DFT results

Crystal  Symmetry  Theory  Remark  Result  observed
FeMoSi2N4F2  Cm  r²SCAN+rVV10  -  cell volume per atom 11 Å³/atom  -
iron monoboride  Cmcm  r2SCAN  -  cell volume per atom 8 Å³/atom  FeB (Pnma): volume 8.23 Å³/atom (300 K, diffraction)
Rb2SrBeH6  P-1  r2SCAN  -  E_form -0.4 eV per atom  -
CuSi2N3  Cmc21  r2SCAN  -  bulk modulus K 141 GPa  -
NbWCo2  P-3  r2SCAN  the magnetic order is undecided  total magnetic moment per atom 0.9 μ_B/atom  -
terbium ruthenate pyrochlore  -  r²SCAN+U  -  ρ 7.94 g/cc; formation energy with respect to competing phases -53 meV/atom  -
β-Si3N4  P63/m  diffusion Monte Carlo on cohesion (with LDA's fixed nodes)  -  E_coh (DMC) 6.11 eV per atom  Si3N4 (hexagonal): cohesive energy 5.93 eV per atom (atomization energy from thermochemical data at 298 K)
TiSi2N4  Fd-3m  r2SCAN  -  bulk modulus K 281 GPa  -
PrCuO3  R-3c  r²SCAN+U  -  ρ 7.38 g/cc; formation energy with respect to competing phases 24 meV/atom  -
Li2MnNb2O5  R3m  r²SCAN+U, by a search for non-collinear orders  -  total magnetic moment allowing for noncollinear order 0.00 μB per formula unit  -
monoclinic gadolinium molybdate  -  HSE06  -  calculated minimum direct band gap 4.70 eV; calculated band gap with SOC 4.69 eV  -
V3Ni20P6  Fm-3m  r2SCAN  -  E_form -0.4 eV per atom  -
Ho2CrO5  Pnma  r²SCAN+U  -  shear modulus G 74 GPa; Young's modulus (Y) 191 GPa  -
ZrWS5  Pmn21  r²SCAN+rVV10  -  E_form -1.2 eV per atom  -
Cr3BC  Pnma  r2SCAN  -  ρ 6.32 g/cc; cohesion energy 4.92 eV per atom; DOS(EF) 0.609 per eV per atom  -
SrMg2O3  Pmm2  r2SCAN  -  calculated minimum direct band gap 3.20 eV  -